Calculated properties

* hexagonal close-packed Pd, (10-10)-oriented surface, 9.6 Å film: PET-OMat-S (machine-learned potential) γ_surf 1.3 J m-2 [observed: Pd (fcc, Fm-3m): mean surface energy = 2.1 J/m²]
* MgHg3Zn4S8 (R3m): optB88-vdW (remark: doubtful: it includes the strain energy of another functional's geometry) ΔHf -0.7 eV atom⁻¹
* orthorhombic ordered Sn0.125Si0.875 (Cmm2, no. 35), (010)-oriented surface, 4.8 Å film, hydrogen-capped: PBEsol nucleus-to-nucleus film thickness excluding hydrogen atoms 3.493 Å, minimum interatomic distance excluding H atoms 2.361 Å
* monoclinic ordered Hf0.5Zr0.5O2 (Pc, no. 7), (010)-oriented surface, 10.5 Å film: PBE (remark: doubtful: it includes the strain energy of another functional's geometry) γ_surf 1.1 J m-2
* trigonal ordered HgS0.5Se0.5 (P3m1, no. 156), (11-20)-oriented surface, 8.5 Å film: PBEsol calculated energy band gap 0.9 eV
* TaMoCN (P3m1): SevenNet-l3i5 (machine-learned potential) ΔHf -0.3 eV atom⁻¹
* HfTa3O8 (C2/m): PBEsol atomic volume 12 A^3/atom
* B2PAs (P-4m2), neutral P interstitial, 32-atom cell: GFN1-xTB (tight binding) calculated largest eigenvalue gap in the neighborhood of the Fermi level 1.468 eV, calculated gap between the highest occupied and lowest unoccupied levels 0.000 eV
* Lu2CaS4 (I41/amd): PBE lattice parameter a 8.011 Å, unit-cell edge length c 11.32 Å
* hexagonal hafnium sulfide Hf2S (P63/mmc, no. 194), (10-10)-oriented surface, 5.9 Å film: PBE γ_surf 2.0 J m-2
* MgMn6Sn6 (P6/mmm): LDA DOS within ~0.4 eV of EF 0.778 states/eV per atom, spin polarization near EF -22.69 %, maximum local spin moment 2.477 μ_B [observed: ordered moment = 2.32 μB (powder, for Mn, 2 K, neutron diffraction)]
* orthorhombic ordered W0.5Mo0.5 (Cmmm, no. 65), (010)-oriented surface, 9.0 Å film: PBE work function φ 4.8 eV
* monoclinic ordered BiSbSe1.5Te1.5 (Cm, no. 8), (010)-oriented surface, 8.4 Å film: r²SCAN+D3(BJ) (remark: doubtful: it includes the strain energy of another functional's geometry) γ_surf 0.4 J m-2
* tetragonal Fe2Li2CS (P4mm, no. 99), As incorporated on the C sublattice, 1 in 4: PBEsol (remark: doubtful) DOS within ~0.4 eV of EF 0.431 states/eV per atom
* rhombohedral copper indium tin oxide CuInSn2O6 (R3, no. 146), neutral In vacancy, 40-atom cell, from the pure elements: PBE formation enthalpy 3.6 eV
* rhombohedral ordered Al0.75In0.25As0.25Sb0.75 (R3m, no. 160): r²SCAN atomic volume 29 A^3/atom
* monoclinic ordered Sb2Se1.5Te1.5 (Pm, no. 6), atomically thin sheet, 2 layers: PBE calculated energy band gap 0.4 eV [observed: bulk Sb2Se1.5Te1.5 (alloy): optical gap = 0.09 eV (optical properties)]
* hexagonal tungsten vanadium sulfide WVS4 (P-6m2, no. 187), neutral vanadium on the W site, 24-atom cell, from the pure elements: MACE-MPA-0 (machine-learned potential) (remark: doubtful: it includes the strain energy of another functional's geometry) formation enthalpy -0.2 eV
* CdZnSeTe (R3m), (11-20) surface, 15.3 Å film: PBE γ_surf 0.3 J m-2
* In2PSb (R-3m), (11-20) surface, 3.9 Å film: RPBE+D3 (remark: doubtful) work function φ 4.3 eV
* cubic indium arsenide InAs (Pa-3, no. 205), (001)-oriented surface, 11.3 Å film: PBE conduction band minimum below the vacuum level 4.4 eV [observed: InAs (phase not stated): electron affinity = 4.9 eV (vacuum-cleaved surface)]
* BaAlBTiO6 (R3): r²SCAN (remark: doubtful: it includes the strain energy of another functional's geometry) ΔHf -3.1 eV atom⁻¹
* HfZr2SnS8 (Cm): r²SCAN+D3(BJ) hole effective mass mh* harmonically averaged over directions 0.869 m₀
* monoclinic ordered Cd0.5Zn0.5Cl2 (P2/m, no. 10), atomically thin sheet, 2 layers: PET-OMat-S+D3(BJ) (machine-learned potential) cleavage energy Ecl 0.2 J m-2